formula; space group; case; method; remark; result; observed
ThMn12-type ZrFe12; -; -; r²SCAN; -; "density 7.61 g/cm3; ΔE vs. competing phases 51 meV per atom; cohesive energy (E_coh) 4.75 eV atom⁻¹; density of states at the Fermi energy 0.54 per eV per atom"; -
HoReB2; Pnma; -; GGA-PBE; 4f moments left out; net magnetization 0.00 μ_B/atom; -
Bi2ZnFeO6; Pm; -; r2SCAN+U; -; enthalpy of formation -1.39 eV atom⁻¹; -
SrBeSiO4; P63; -; GGA-PBE; -; enthalpy of formation -2.92 eV atom⁻¹; -
BaHgSnTe4; I-4; -; r²SCAN; -; "density 5.82 g/cm3; ΔE vs. competing phases 26 meV per atom; cohesive energy (E_coh) 2.86 eV atom⁻¹"; -
V11Al5; Pm-3m; -; r²SCAN; -; "density 5.03 g/cm3; ΔE vs. competing phases 23 meV per atom; cohesive energy (E_coh) 4.60 eV atom⁻¹; density of states at the Fermi energy 0.65 per eV per atom"; -
BaRu2C2; I4/mmm; -; r²SCAN; -; net magnetization 0.00 μ_B/atom; -
Y2Ni17; C2/m; -; GGA-PBE; -; compression modulus 159 GPa; -
U2BeB; Cm; -; GGA-PBE; -; net magnetization 0.00 μ_B/atom; -
HoCrTeO6; P-31c; -; r2SCAN+U; 4f levels left out; calculated electronic band gap 3.20 eV; -
Li2CaBeN2; Pnnm; -; r²SCAN; -; ΔE vs. competing phases 33 meV per atom; -
LiCuFe2S4; Pmn21; -; r²SCAN; -; "density 3.42 g/cm3; cohesive energy (E_coh) 4.07 eV atom⁻¹"; -
CsSrTeCl; P4/mmm; -; r2SCAN+rVV10; -; atomic volume 38.9 Å³/atom; -
Na3Cu2FeO6; C2/m; -; r2SCAN+U; -; atomic volume 10.2 Å³/atom; -
Ca2AgSi3; Fmmm; -; GGA-PBE; -; enthalpy of formation -0.47 eV atom⁻¹; -
BaZn(CO3)F2; P63/m; treated as non-magnetic; r2SCAN+rVV10; -; "modulus of elasticity in shear 38 GPa; elastic modulus (E) 99 GPa"; -
NaSbF6; R-3; -; an optimally tuned hybrid with spin-orbit coupling; -; calculated electronic band gap 12.09 eV; -
MgZrS2; P63/mmc; -; r²SCAN; -; "density 4.25 g/cm3; ΔE vs. competing phases 107 meV per atom; cohesive energy (E_coh) 4.99 eV atom⁻¹"; -
CaAc2Te2F4; P-3m1; -; HSE; -; enthalpy of formation -3.39 eV atom⁻¹; -
Y2CuCoO6; R-3; -; r2SCAN+rVV10; -; calculated electronic band gap 0.55 eV; -
SrCa3Cu2; Amm2; -; r²SCAN; -; enthalpy of formation -0.06 eV atom⁻¹; -
YbLu2Te4; C2/m; -; r2SCAN+rVV10; -; net magnetization 0.00 μ_B/atom; -
Cs6Fe4O9; C2; -; r²SCAN; -; enthalpy of formation -1.69 eV atom⁻¹; -
Zn2NCl; P-4m2; -; HSE; -; calculated minimum direct band gap 2.26 eV; Zn2NCl (Pna21): band gap 3.21 eV
VCr2SiB4; Pmmm; -; GGA-PBE; -; "density 5.52 g/cm3; ΔE vs. competing phases 17 meV per atom; cohesive energy (E_coh) 5.94 eV atom⁻¹; density of states at the Fermi energy 0.37 per eV per atom"; -
TlHgO; C2/m; -; the learned potential PET-MAD, at its own relaxed structure and not DFT's; -; "MLIP-relaxed volume 24.27 Å³/atom; ΔE_f (MLIP-only relaxation) -0.525 eV atom⁻¹; energy above hull (E_hull) from relaxation with only a machine learning interatomic potential -7 meV per atom"; -
La4I9Br3; P1; -; r2SCAN+rVV10; -; "density 5.40 g/cm3; ΔE vs. competing phases 25 meV per atom; cohesive energy (E_coh) 4.03 eV atom⁻¹"; -
GdPt3Ga6; P-6m2; -; r²SCAN; -; atomic volume 17.6 Å³/atom; -
Be11C4N2; P63mc; -; r²SCAN; -; enthalpy of formation -0.50 eV atom⁻¹; -
Cs3NiS3; P63/m; -; r²SCAN; -; "density 3.22 g/cm3; ΔE vs. competing phases 108 meV per atom; cohesive energy (E_coh) 3.18 eV atom⁻¹"; -
K3AuO2; Ibam; -; r²SCAN; -; enthalpy of formation -1.12 eV atom⁻¹; -
Mn4As2Te; R-3m; -; HSE; -; atomic volume 21.2 Å³/atom; -